Simulation summary

DFT (PBEsol) predicts that La2AgCu3 (Pmm2) (remark: without LO-TO splitting) has an ω_max(Γ) of 189 cm-1.
hybrid DFT (HSE06) gives α-SnS (Pnma) (-3% biaxial strain in the (001) plane) (remark: without LO-TO splitting) an ω_max(Γ) of 303 cm-1.
DFT (PBEsol) gives HfTaW2Mo4 (P4/mmm) (remark: without LO-TO splitting) an ω_max(Γ) of 254 cm-1.
hybrid DFT (HSE06) gives Ca2Co3Ag (R-3m) (remark: without LO-TO splitting) an ω_max(Γ) of 232 cm-1.
DFT (PBEsol) gives Ta4Au (I4/m) (remark: without LO-TO splitting) an ω_max(Γ) of 183 cm-1.
GFN1-xTB (tight binding) predicts that In5AlP4As2 (P3m1) (+2.4% biaxial strain in the (0001) plane) (remark: without LO-TO splitting) has an ω_max(Γ) of 398 cm-1.
DFT (r2SCAN) predicts that 2-MnP4 (+2% (010) biaxial strain) (remark: without LO-TO splitting) has an ω_max(Γ) of 503 cm-1.
MACE-MPA-0 (machine-learned potential) predicts that ZnCdO2 (P4/mmm) (remark: without LO-TO splitting) has an ω_max(Γ) of 452 cm-1.
WC predicts that NaTl2AlF6 (Fm-3m) (remark: without LO-TO splitting) has an ω_max(Γ) of 556 cm-1.
DFT (PBEsol) predicts that Pb2Cd2S3Te (Cm) (under uniaxial strain of -0.8% in the [010] direction) (remark: doubtful: this method may have relaxed the cell to another structure than the given one; without LO-TO splitting) has an ω_max(Γ) of 229 cm-1.
MACE-MPA-0 (machine-learned potential) predicts that Cu5Sn (R32) (remark: without LO-TO splitting) has an ω_max(Γ) of 220 cm-1.
hybrid DFT (HSE06) predicts that SrScAgS3 (Cmcm) (remark: without LO-TO splitting) has an ω_max(Γ) of 316 cm-1.
PET-OMat-S (machine-learned potential) gives TaNbCo3Cu (R3m) (-1.5% (0001) biaxial strain) (remark: without LO-TO splitting) an ω_max(Γ) of 387 cm-1.
DFT (PBEsol) gives CdCrF6 (R-3) (keeping the ZnCrF6 lattice) (remark: without LO-TO splitting) an ω_max(Γ) of 625 cm-1.
DFT (r2SCAN) gives Cu2CdSnSeTe3 (Cm) (remark: without LO-TO splitting) an ω_max(Γ) of 203 cm-1.
DFT (PBEsol) gives Sc2Y3AlN6 (Cmmm) (remark: without LO-TO splitting) an ω_max(Γ) of 586 cm-1.
PET-MAD-S 1.6 (machine-learned potential) gives Zr2CoSi2 (C2/m) (+1.6% uniaxial strain along [010]) (remark: without LO-TO splitting) an ω_max(Γ) of 402 cm-1.
DFT (r2SCAN) gives V2IrC (R3m) (under uniaxial strain of -0.5% in the [11-20] direction) (remark: without LO-TO splitting) an ω_max(Γ) of 739 cm-1.
rVV10 gives Cu2TeI6 (R-3) (remark: without LO-TO splitting) an ω_max(Γ) of 173 cm-1.
SevenNet-l3i5 (machine-learned potential) gives SrLa2PbO6 (R-3) (remark: without LO-TO splitting) an ω_max(Γ) of 526 cm-1.
DFT (PBEsol) gives Ba2CaSb2 (P-3m1) (remark: without LO-TO splitting) an ω_max(Γ) of 130 cm-1.
DFT (PBEsol) gives ZrMn2O6 (P-31m) (remark: not the ground state; without LO-TO splitting) an ω_max(Γ) of 753 cm-1.
PET-OMat-S (machine-learned potential) predicts that YSc2In3N6 (P3m1) (remark: without LO-TO splitting) has an ω_max(Γ) of 593 cm-1.
DFT (PBEsol) gives wurtzite SiC (+2.4% (11-20) biaxial strain, out-of-plane dimension fixed) (remark: without LO-TO splitting) an ω_max(Γ) of 775 cm-1. Experiment gives unstrained SiC (3-layer polytype, F-43m) a highest zone-centre phonon of 795 cm⁻¹ (Raman).